Calculated properties

## Li₂TiGeO₅ [P4/nmm]
PBE0 results
high-frequency dielectric constant: 3.27

## α-BiNbO₄
RPBE results
high-frequency dielectric constant: 5.56

## Bi₂Mo₂O₉ [P2₁/c]
r2SCANh results
high-frequency dielectric constant: 4.68

## YAP (YAlO₃)
r2SCANh results
high-frequency dielectric constant: 3.71
experiment: electronic permittivity 3.677 (orthorhombic distorted perovskite (Pbnm), single crystal, along a, 300 K, spectroscopic ellipsometry)

## tetragonal scheelite BiVO₄ [I4₁/a]
HSE06 results
high-frequency dielectric constant: 5.88

## GdScO₃ [Pnma]
PBE results
high-frequency dielectric constant: 4.98

## 6H-perovskite Ba₃MgSb₂O₉
PBE0 results
high-frequency dielectric constant: 3.54

## rock-salt CaO, geometry: r2SCAN
r2SCAN with independent particles and r2SCAN's gap results
high-frequency dielectric constant: 3.56
experiment: electronic permittivity 3.28 (NaCl type)

## BaHo₂CuO₅ [Pnma]
HSE06 results
high-frequency dielectric constant: 4.19

## B3 BeTe
revPBE+D3 results
high-frequency dielectric constant: 7.51
experiment: electronic permittivity 7 (zinc blende, 298 K, infrared reflection)

## K₂Mo₂O₇ [P-1]
HSE06 results
high-frequency dielectric constant: 2.90

## Ruddlesden-Popper Sr₂TiO₄, crystal structure from r2SCAN with D4 dispersion
r2SCAN results
high-frequency dielectric constant: 4.55
experiment: electronic permittivity 4.5 (powder, infrared reflectivity fit)

## akermanite Ca₂MgSi₂O₇
HSE06 results
high-frequency dielectric constant: 2.65

## Ca4GdO(BO3)3 [Cm]
revPBE results
high-frequency dielectric constant: 3.19

## wurtzite AlN [P6₃mc], geometry: r2SCAN
PBEsol results
remark: on the structure from r²SCAN
high-frequency dielectric constant: 4.56
experiment: electronic permittivity 4.6

## LiGaO₂ [Pna2₁]
r2SCAN+D3 results
high-frequency dielectric constant: 3.11
experiment: electronic permittivity 2.99 (along a, spectroscopic ellipsometry)

## NiO [Fm-3m]
LDA results
high-frequency dielectric constant: 38.0
experiment: electronic permittivity 5.43

## LiNb₃O₈ [P2₁/c]
B3LYP results
high-frequency dielectric constant: 4.74

## cubic ZnTe
revPBE results
high-frequency dielectric constant: 8.93
experiment: electronic permittivity 7.28

## cubic NaClO₃
HSE06 results
high-frequency dielectric constant: 2.20
experiment: electronic permittivity 2.26 (square of refractive index, labelled sodium D line)

## monoclinic GaTe [C2/m]
PBE0 results
high-frequency dielectric constant: 6.96
experiment: electronic permittivity 6.2

## rock-salt PbSe [Fm-3m], on the r2SCAN+rVV10 structure
HSE06 results
remark: on the structure from r²SCAN+rVV10
high-frequency dielectric constant: 16.6
experiment: electronic permittivity 24 (cubic)

## LiAl(PO₄)(OH) [P-1]
r2SCANh results
high-frequency dielectric constant: 2.59

## K2CrO4 [Pnma]
r2SCAN+D3 results
high-frequency dielectric constant: 2.74

## cubic SrTiO₃ [Pm-3m]
HSEsol results
high-frequency dielectric constant: 5.10
experiment: electronic permittivity 5.2 (perovskite)

## MgNb2O6 [Pbcn], on the r2SCAN+D4 structure
r2SCAN results
high-frequency dielectric constant: 4.57

## CdCl2-type NiCl₂ [R-3m], using the Hubbard-U-corrected r2SCAN-rVV10 structure
HSE06 results
remark: on the structure from r²SCAN+U+rVV10
high-frequency dielectric constant: 3.58

## cristobalite-type BPO₄
HSE06+D3 results
high-frequency dielectric constant: 2.50
experiment: electronic permittivity 2.7 (tetragonal I-4, single crystal, in the basal plane, 300 K, FTIR reflectivity)

## BiCu₃O₂(SeO₃)₂Cl francisite, after r2SCAN+rVV10 structural relaxation
HSE06 results
remark: on the structure from r²SCAN+rVV10
high-frequency dielectric constant: 3.97

## 2H-SnS₂ [P-3m1]
BLYP results
remark: it relaxed far from the starting structure
high-frequency dielectric constant: 4.08
experiment: electronic permittivity 7.6 (in the basal plane, infrared reflectivity)

## ZrTe₃O₈ [Ia-3]
PBE results
high-frequency dielectric constant: 4.57

## α-GeSe [Pnma], after r2SCAN+rVV10 structural relaxation
PBEsol results
remark: on the structure from r²SCAN+rVV10
high-frequency dielectric constant: 15.2